Computed values

Cu₂CdSiSe₂Te₂ (C2)
functional: LDA
average volume per atom: 24 A^3/atom

CdCu2O3 (Pmmn)
functional: MACE-MPA-0 (machine-learned potential)
average volume per atom: 13 A^3/atom

SrAu3 (R-3m)
functional: PBEsol
average volume per atom: 23 A^3/atom

Ta5Pd2 (I4/mmm)
functional: SevenNet-0 (machine-learned potential)
average volume per atom: 17 A^3/atom

MnNi₃S₄ (P-43m)
functional: PBEsol
average volume per atom: 16 A^3/atom

nitrate of soda (NaNO₃) (R32)
functional: r2SCAN0
average volume per atom: 12 A^3/atom
lab value: NaNO3 (R-3c): volume = 12.69 Å³/atom (diffraction)

Ga₇PSb₆ (I-4m2)
functional: SOGGA11
average volume per atom: 28 A^3/atom

CsCl-type cobalt monosilicide (Pm-3m)
functional: r²SCAN
average volume per atom: 11 A^3/atom

InGaBAlP₄ (Pm)
functional: MACE-MPA-0 (machine-learned potential)
average volume per atom: 20 A^3/atom

Cu₂CdO₄ (I4₁/amd)
functional: r²SCAN
average volume per atom: 12 A^3/atom

Sc2ZrN2 (R-3m)
functional: r2SCAN+D3(BJ)
average volume per atom: 14 A^3/atom

carborundum (SiC) (P3m1)
functional: PET-OMAD-S (machine-learned potential)
average volume per atom: 10 A^3/atom
lab value: SiC (R3m): volume = 10.33 Å³/atom (diffraction)

YZr2Al (P4/mmm)
functional: HSE06
average volume per atom: 23 A^3/atom

CoNi₅ (P-6m2)
functional: OFR2
average volume per atom: 10 A^3/atom

ScIn₃AlN₅ (R3m)
functional: r2SCAN+D3(BJ)
average volume per atom: 14 A^3/atom

yttrium orthoscandate (YScO₃) (R32)
functional: PBEsol
average volume per atom: 13 A^3/atom